According to hybrid DFT (HSE06), calcium thiocyanate [#6] has a calculated smallest direct band-gap energy Eg,dir of 4.54 eV. According to hybrid DFT (HSE06), delafossite CuRhO2 has a calculated smallest direct band-gap energy Eg,dir of 3.04 eV and a mass per unit volume of 7.07 g/cm^3. According to hybrid DFT (HSE06), bromine(I) chloride [#63] has a calculated smallest direct band-gap energy Eg,dir of 3.10 eV. According to hybrid DFT (HSE06), BaUO2F4 [I-4] has a calculated smallest direct band-gap energy Eg,dir of 4.97 eV. At the r²SCAN+rVV10 level, KSrAs [P4/nmm] shows a calculated smallest direct band-gap energy Eg,dir of 1.43 eV. According to hybrid DFT (HSE06), LaBiO2Cl2 [#99] has a calculated smallest direct band-gap energy Eg,dir of 3.85 eV. At the hybrid DFT (HSE06) level, TlOH·H2O [#7] shows a calculated smallest direct band-gap energy Eg,dir of 3.99 eV. According to hybrid DFT (HSE06), In2TeSe4 [#87] has a calculated smallest direct band-gap energy Eg,dir of 2.21 eV. According to r²SCAN+rVV10, Tl2MgBr4 [#139] has a calculated smallest direct band-gap energy Eg,dir of 3.92 eV. According to hybrid DFT (HSE06), corundum-type vanadium trioxide has a calculated smallest direct band-gap energy Eg,dir of 1.75 eV. Experiment gives V2O3 (monoclinic, antiferromagnetic insulator, C2/c) a band gap of 0.75 eV (single crystal, optical conductivity). At the hybrid DFT (HSE06) level, BiO2 [C2/c] shows a calculated smallest direct band-gap energy Eg,dir of 2.42 eV. Experiment gives it an optical gap of 2.0 eV (monoclinic, powder, UV-Vis diffuse reflectance). According to hybrid DFT (HSE06), CaMgBr4 [#166] has a calculated smallest direct band-gap energy Eg,dir of 5.40 eV.